{"formula": "ZrS3", "sg": "P21/m", "case": "-1.5% uniaxial strain along [001]", "xc": "HSE06+D3", "unit cell dimension a [Å]": 5.128, "unit-cell parameter b [Å]": 3.624, "unit-cell parameter c [Å]": 9.025, "density [g/cc]": 3.735, "⟨dNN⟩ [Å]": 2.320, "shortest bond length from Zr to its first coordination sphere [Å]": 2.593, "experiment": "ZrS3 (P21/m): a = 5.134, b = 3.636, c = 9.003 Å (powder XRD, on the paper's own axes); unstrained ZrS3 (monoclinic, P21/m): density = 3.66 g/cm³ (298 K)"}
{"formula": "orthorhombic Co6Sn5Al", "sg": "Cmmm", "case": "ISPIN = 1", "xc": "r²SCAN+rVV10", "remark": "doubtful: it includes the strain energy of another functional's geometry", "energy relative to the ferromagnetically initialized state [meV per Co atom]": 214.8}
{"formula": "NbW2S3Te3", "sg": "Cm", "case": "-1.2% biaxial strain in the (100) plane", "xc": "rVV10", "mean atomic volume [Å³ per atom]": 23.2}
{"formula": "Pd2NiSn", "sg": "P4/mmm", "xc": "GAM", "N(E) within ~0.2 eV of EF [states/eV per atom]": 0.543, "average Fermi velocity [10⁵ m/s]": 1.941}
{"formula": "orthorhombic Ta2NbW5", "sg": "Fmmm", "xc": "PBEsol+DMFT", "largest persistent d-electron local moment in the paramagnet [μ_B]": 0.000, "largest instantaneous d-shell moment m_inst [μ_B]": 1.695, "quasiparticle mass enhancement": 1.008}
{"formula": "tetragonal AuZn2Ag", "sg": "P4/mmm", "xc": "TM", "mean atomic volume [Å³ per atom]": 15.2, "experiment": "AuZn2Ag (Fm-3m): volume = 15.60 Å³/atom (diffraction)"}
{"formula": "tetragonal YScTe", "sg": "P4/nmm", "xc": "SCAN", "N(E) within ~0.2 eV of EF [states/eV per atom]": 0.901}
{"formula": "tetragonal carbon diselenide", "sg": "P42/mnm", "xc": "MACE-MPA-0+D3(BJ) (machine-learned potential)", "formation energy per atom [eV per atom]": 0.70}
{"formula": "tetragonal Na2CaBr4", "sg": "I4/mmm", "xc": "DFT-r2SCAN", "calculated Eg [eV]": 3.82}
{"formula": "Co3Pt", "sg": "I4/mmm", "case": "-4.5% uniaxial strain along [001]", "xc": "DFT-PBEsol", "N(E) within ~0.2 eV of EF [states/eV per atom]": 1.117, "spin polarisation of the electronic states near the Fermi level [%]": -64.91, "maximum site-projected spin moment [μ_B]": 1.740, "magnetocrystalline anisotropy per atom (positive favours an easy axis over an easy plane) [meV/atom]": 0.147, "magnetocrystalline anisotropy constant K (K > 0 for an easy axis) [MJ/m³]": 2.027, "orbital moment of the most magnetic element [μ_B]": 0.059, "experiment": "unstrained Co3Pt (phase not stated): magnetic anisotropy constant = 2 MJ/m³ (298 K)"}
{"formula": "tetragonal WTa5Al2", "sg": "P-4m2", "xc": "DFT (LDA)", "remark": "doubtful: the average over energy may be far from the value at the Fermi level itself, and can even change the other way", "N(E) within ~0.2 eV of EF [states/eV per atom]": 1.328}
{"formula": "Rb2AgRhCl6", "sg": "Fm-3m", "xc": "PET-OMAD-S (machine-learned potential)", "frequency of the lowest Γ-point optical mode (negative values denote imaginary frequencies) [cm⁻¹]": -31.18}
{"formula": "monoclinic Sc4ZrS", "sg": "C2/c", "xc": "BEEF-vdW", "mean atomic volume [Å³ per atom]": 22.9}
{"formula": "tetragonal ZnCd2HgS4", "sg": "I-42m", "xc": "PET-OMat-S (machine-learned potential)", "shear modulus (VRH average) [GPa]": 20.88, "VRH Young's modulus [GPa]": 55.71, "single-crystal elastic constant C11 [GPa]": 72.18, "single-crystal elastic constant C12 [GPa]": 47.90, "single-crystal elastic constant C13 [GPa]": 47.70, "single-crystal elastic constant C33 [GPa]": 72.59}
{"formula": "rhombohedral SrTiH4", "sg": "R-3m", "xc": "DFT-HSE06", "mean atomic volume [Å³ per atom]": 10.5}
{"formula": "tetragonal Ti4Ag3Au5", "sg": "I4mm", "case": "I4mm atomic arrangement with 60% mixed pairs", "xc": "DFT-PBEsol", "N(E) within ~0.4 eV of EF [states/eV per atom]": 0.430, "total-energy difference E − E(ordered Imm2) [meV/atom]": 1.805}